DFT results

We ran GGA-PBEsol on W₃Nb₃PtAg in Pmmm and found that its formation energy from the elements is 0.09 eV atom⁻¹.
When CdZn₂S₃ in Imm2 (biaxial ε_∥ = +1%, (100) plane) is calculated with GGA-PBEsol, the average volume per atom is 21.4 Å³/atom.
We ran GGA-PBEsol on ordered Zr₀.₂₅Ti₀.₇₅N in R3̄m (biaxial ε_∥ = +0.8%, (0001) plane) and found that its unit-cell parameter a is 3.063 Å, its lattice parameter c is 29.62 Å, its volumetric mass density is 6.020 g cm⁻³, its nearest-neighbor distance averaged over all atoms is 2.142 Å, its min. Zr–1NN distance is 2.241 Å and its d_max from Zr to its first coordination shell is 2.241 Å.
We ran GGA-PBEsol on Hf₄ZnSn in C2/m and found that its average volume per atom is 20.2 Å³/atom.
When Sn3Ge3As8 in R-3m (at 2 GPa) is calculated with GGA-PBE, the calculated band gap is 0.00 eV.
When rock-salt SnSb in Fm-3m is calculated with LDA, the average volume per atom is 28.0 Å³/atom. Experiment gives it a volume of 28.79 Å³/atom (diffraction).
We ran CHGNet 0.3.0+D3(BJ) (machine-learned potential) on Pb₂ZrSnO₆ in R3m (under uniaxial strain of -1.5% in the [0001] direction) and found that its average volume per atom is 14.4 Å³/atom.
When ordered Ge₀.₆₂₅Si₀.₃₇₅ in P3m1 is calculated with GGA-PBEsol, the calculated band gap is 0.15 eV.
We ran Stillinger-Weber (force field) on ordered HgS₀.₅Se₀.₅ in R3m and found that its average volume per atom is 26.6 Å³/atom.
When Zn5S4Se in Cm is calculated with MACE-MPA-0 (machine-learned potential), the incompressibility is 68 GPa.
We ran MACE-MPA-0 (machine-learned potential) on CdZn4Se5 in R3m (-0.5% biaxial strain in the (0001) plane) and found that its energy relative to the unstrained structure is 0.411 meV/atom and its mean biaxial stress (tension positive) is -0.532 GPa.
When cubic Li₂S is calculated with GGA-PBE, the electron effective mass is 0.41 m_0.